DFT results

A15 Nb3Si (Pm-3n), -2.4% biaxial strain in the (111) plane / vdW-DF2 / density of states within about 0.2 eV of the Fermi energy: 1.242 states/eV per atom
tetragonal FeCo2Rh (I-4m2) / SevenNet-l3i5 (machine-learned potential) (remark: without LO-TO splitting) / highest phonon wavenumber at q = 0 (without LO–TO splitting): 259 cm-1
tetragonal Pb2Zn2SeTe3 (P-4m2) / LAK / average volume per atom: 36 Å³/atom
Ti9O17 (P-1), -2% biaxial strain in the (010) plane / HSE06 (remark: doubtful: the cell isn't fully relaxed) / average volume per atom: 10 Å³/atom; vs experiment: unstrained Ti9O17 (P-1): volume = 10.45 Å³/atom (diffraction)
triclinic KAuSe2O8 (P-1) / LDA (remark: doubtful) / electron effective mass m*: 4.02 m_0
monoclinic VSnNbS6 (Cm) / PBEsol+DMFT / largest screened d-shell local moment in the paramagnetic phase: 0.715 μ_B / largest instantaneous d-shell moment m_inst: 1.879 μ_B / mass enhancement m*/m: 1.531
Mg2Pt4B (Cmmm), at 12 GPa / SCAN / density of states within about 0.2 eV of the Fermi energy: 0.283 states/eV per atom
trigonal Hf3S2Te4 (P3m1) / HSE06+D3(BJ) / theoretical VBM–CBM gap: 0.0 eV
cubic XeF2 (Fm-3m) / rVV10 (remark: doubtful: a missing or small moment may come from starting with too little spin, or none) / density of states within about 0.2 eV of the Fermi energy: 2.220 states/eV per atom / mean Fermi velocity ⟨vF⟩: 1.564 10⁵ m/s / energy per atom referenced to the I4/mmm structure: 667.5 meV per atom
trigonal KAcFeH6 (P3m1) / r2SCAN / Hill-averaged shear modulus GH: 26.03 GPa / aggregate Young's modulus Y (VRH): 63.88 GPa / elastic modulus C11: 122.5 GPa / elastic modulus C12: 33.68 GPa / elastic modulus C13: 11.12 GPa
monoclinic B6As5Sb (Cm), -1% biaxial strain in the (001) plane / r2SCAN / average volume per atom: 14 Å³/atom
rhombohedral BaMgAgGa (R3m) / r2SCAN / density of states within about 0.2 eV of the Fermi energy: 0.599 states/eV per atom / mean Fermi velocity ⟨vF⟩: 3.622 10⁵ m/s